GGA-PBEsol predicts that CoAgAl2 in P4/mmm (-3.6% biaxial strain in the (001) plane) (remark: without LO-TO splitting) has a highest zone-center phonon frequency of 331 cm-1.
PET-OMat-S (machine-learned potential) gives Sb2FeGaO6 in R3 (remark: without LO-TO splitting) a highest zone-center phonon frequency of 674 cm-1.
Measurements on InAs (P63mc) find a highest zone-centre phonon of 217.2 cm⁻¹ (nanostructure, 78 K, Raman scattering). GGA-PBE predicts that 2H-indium(III) arsenide (remark: without LO-TO splitting) has a highest zone-center phonon frequency of 201 cm-1.
PET-OMat-S (machine-learned potential) gives rhombohedral Co3InO6 in R3 (remark: without LO-TO splitting) a highest zone-center phonon frequency of 643 cm-1.
PET-OMat-S (machine-learned potential) gives tetragonal Al3P2As in I-4m2 (remark: without LO-TO splitting) a highest zone-center phonon frequency of 432 cm-1.
SevenNet-l3i5 (machine-learned potential) gives trigonal CTi3O8 in P3m1 (remark: without LO-TO splitting) a highest zone-center phonon frequency of 1180 cm-1.
GGA-PBEsol gives trigonal Pb3S2Se in P-3m1 (+1.5% uniaxial strain along [0001]) (remark: without LO-TO splitting) a highest zone-center phonon frequency of 228 cm-1.
When BeSe (F-43m) is measured, the highest zone-centre phonon is 501 cm⁻¹ (film, Raman scattering). GGA-PBEsol predicts that B3 beryllium selenide (-3.6% uniaxial strain along [111], other dimensions held) (remark: without LO-TO splitting) has a highest zone-center phonon frequency of 550 cm-1.
GGA-PBE gives trigonal NbTa2O6 in P-3m1 (+2.4% biaxial strain in the (0001) plane) (remark: without LO-TO splitting) a highest zone-center phonon frequency of 579 cm-1.
GFN1-xTB (tight binding) predicts that trigonal Ga7YP8 in P3m1 (remark: without LO-TO splitting) has a highest zone-center phonon frequency of 485 cm-1.
SevenNet-0 (machine-learned potential) gives tetragonal In6AlAs7 in I-4m2 (remark: without LO-TO splitting) a highest zone-center phonon frequency of 309 cm-1.
r²SCAN gives cubic ordered CuI0.25Cl0.75 in P-43m (-3% biaxial strain in the (111) plane) (remark: without LO-TO splitting) a highest zone-center phonon frequency of 237 cm-1.
MACE-MPA-0 (machine-learned potential) gives a sheet of AlN (remark: without LO-TO splitting) a highest zone-center phonon frequency of 805 cm-1.
SevenNet-l3i5 (machine-learned potential) predicts that orthorhombic Cs2TaNbO6 in Pmm2 (remark: without LO-TO splitting) has a highest zone-center phonon frequency of 862 cm-1.
SevenNet-0 (machine-learned potential) predicts that Sr2BiTaO6 in P4/mmm (remark: without LO-TO splitting) has a highest zone-center phonon frequency of 730 cm-1.
PET-OMat-S (machine-learned potential) predicts that Zn2SSe in P3m1 (+1.5% uniaxial strain along [11-20]) (remark: without LO-TO splitting) has a highest zone-center phonon frequency of 282 cm-1.